We ran CHGNet 0.3.0 (machine-learned potential) on SnS (Pnma) ([001] axis strained by +2.4%, remaining dimensions unchanged) (remark: doubtful: it relaxed to a cell whose proportions differ from the given one's by over 8%) and found that its total energy per atom referenced to zero strain is 1.950 meV/atom and its uniaxial stress σ (positive in tension) is 0.829 GPa. When AgInSiSe4 (I-4) is calculated with PET-MAD-S 1.6 (machine-learned potential), the elastic stiffness coefficient c44 is 23.11 GPa, the ν_VRH is 0.281, the aggregate compressional wave velocity VP is 3.280 km s⁻¹, the transverse wave speed cT in a polycrystalline solid is 1.811 km s⁻¹ and the elastic Debye temperature θD is 202.8 K. We ran HSE06 on CoAl3 (Cmcm) and found that its lowest optical phonon frequency at Γ (imaginary shown as negative) is 142.8 cm^-1. We ran PBEsol on ordered CaZnSe0.5S1.5 (C2) and found that its enthalpy of formation is -1.31 eV atom⁻¹. We ran mBEEF on MgYPd4 (F-43m) and found that its enthalpy of formation is -0.80 eV atom⁻¹. When Sr2Ta2O7 (Cmcm) (+3.38% shear, axes [100] and [001]) is calculated with GW (G₀W₀@PBEsol), the calculated bandgap energy is 4.62 eV. As measured, unstrained Sr2Ta2O7 (Cmcm) has a band gap of 4.55 eV (powder). When VNi6In (P4/mmm) is calculated with r2SCAN, the DOS near EF (about ±0.2 eV) is 0.330 states/eV per atom. When Zr4Cr (R-3m) is calculated with HSE06, the calculated bandgap energy is 0.00 eV. We ran PBEsol on Mo4AuC2As (P-6m2) (remark: without LO-TO splitting) and found that its ω_max(Γ) is 641 cm^-1. When Hf3Si2 (P4/mbm) is calculated with r2SCAN, the cell length a is 6.999 Å, the unit-cell parameter c is 3.661 Å, the calculated density is 10.96 g/cm3, the average nearest-neighbor distance ⟨dNN⟩ is 2.621 Å, the d_min(Hf–first shell) is 2.719 Å and the longest Hf–X distance (X = first-shell neighbor) is 2.791 Å. In experiments on Hf3Si2 (P4/mbm), a = 6.982 Å (powder, Debye-Scherrer X-ray diffraction) and the density is 10.92 g/cm³ (U3Si2 type). When ordered In0.4Ga0.4Al0.2As (R3m) is calculated with r2SCAN (remark: without LO-TO splitting), the ω_max(Γ) is 365 cm^-1. We ran rev-vdW-DF2 on ordered In0.75Ga0.25P0.75As0.25 (Amm2) and found that its calculated bandgap energy is 0.30 eV. When AgAl2Se3I (Cm) is calculated with MACE-MPA-0 (machine-learned potential), the lowest optical phonon frequency at Γ (imaginary shown as negative) is 30.29 cm^-1. When NbAu2 (P6/mmm) is calculated with LDA, the DOS near EF (about ±0.2 eV) is 0.305 states/eV per atom and the average vF is 6.278 10⁵ m/s. We ran LDA on Y6InBiO2 (Fm-3m) (-0.5% uniaxial strain along [110]) and found that its V/N is 20.7 Å³ per atom. When Sr2Ag2AsPO8 (Amm2) (uniaxial [010] strain of +2%) is calculated with r2SCAN, the static dielectric constant is 9.9. When Ti2Pt2NiCuAl2 (P-4m2) (uniaxial [001] strain of -2%) is calculated with r2SCAN, the V/N is 14.1 Å³ per atom. We ran vdW-DF3-opt2 on NaGaO2 (R-3m) (biaxially strained by +3% in the (0001) plane) and found that its V/N is 10.9 Å³ per atom. As measured, unstrained NaGaO2 (Pna21) has a volume of 13.12 Å³/atom (diffraction). When GaAsO4 (I-4) is calculated with r2SCAN, the V/N is 16.2 Å³ per atom. Experimentally, GaAsO4 (P3121) has a volume of 13.63 Å³/atom (293 K, diffraction). When In2Ga2AsP2Sb (P2) (at 1 GPa) is calculated with HSEsol, the calculated smallest direct gap is 0.567 eV. When AgAlTe2 (Pmn21) is calculated with r²SCAN+SOC, the enthalpy of formation is -0.35 eV atom⁻¹. We ran PBEsol on ordered Ti1.5Hf0.5CN (Cmmm) (remark: without LO-TO splitting) and found that its ω_max(Γ) is 744 cm^-1. We ran MS-B86bl on chalcopyrite MgSiAs2 and found that its V/N is 23.9 Å³ per atom. When SnPbGe4 (Imm2) is calculated with PET-OMAD-S (machine-learned potential) (remark: without LO-TO splitting), the ω_max(Γ) is 261 cm^-1. When Mg2In2S2Se3 (P-3m1) is calculated with LDA, the V/N is 23.2 Å³ per atom. We ran HSE06 on Hg3SeTe2 (P3m1) (on the lattice of Cd3SeTe2) and found that its calculated bandgap energy is 0.00 eV. We ran r²SCAN+D3(BJ) on LiIrO2 (R-3m) and found that its V/N is 9.6 Å³ per atom. When KTlO2 (R-3m) is calculated with r2SCAN, the calculated density is 7.279 g/cm3, the average nearest-neighbor distance ⟨dNN⟩ is 2.422 Å, the cell length a is 3.449 Å, the unit-cell parameter c is 18.30 Å and the mean Tl-site bond distance (CN = 6) is 2.322 Å. Experiment gives it a = 3.43, c = 18.3 Å (α-NaFeO2 type). We ran SevenNet-l3i5+D3(BJ) (machine-learned potential) on stannite Cu2HgSnSe4 (uniaxial [110] strain of +1%) and found that its total energy per atom referenced to zero strain is 0.350 meV/atom and its uniaxial stress σ (positive in tension) is 0.464 GPa. When AlGaNP (P1) ([100] axis strained by +2.25%, remaining dimensions unchanged) is calculated with r2SCAN, the lowest optical phonon frequency at Γ (imaginary shown as negative) is 107.9 cm^-1. We ran optB88-vdW on CaCu2Ge2 (I4/mmm) (remark: doubtful: it includes the strain energy of another functional's geometry) and found that its enthalpy of formation is -0.38 eV atom⁻¹. When cinnabar-type HgSe (P3221) (+3% biaxial strain in the (11-20) plane, other dimensions held) is calculated with r²SCAN+D3(BJ)-ATM, the total energy per atom referenced to zero strain is 7.030 meV/atom and the mean in-plane stress σ∥ (positive = tensile) is 1.264 GPa.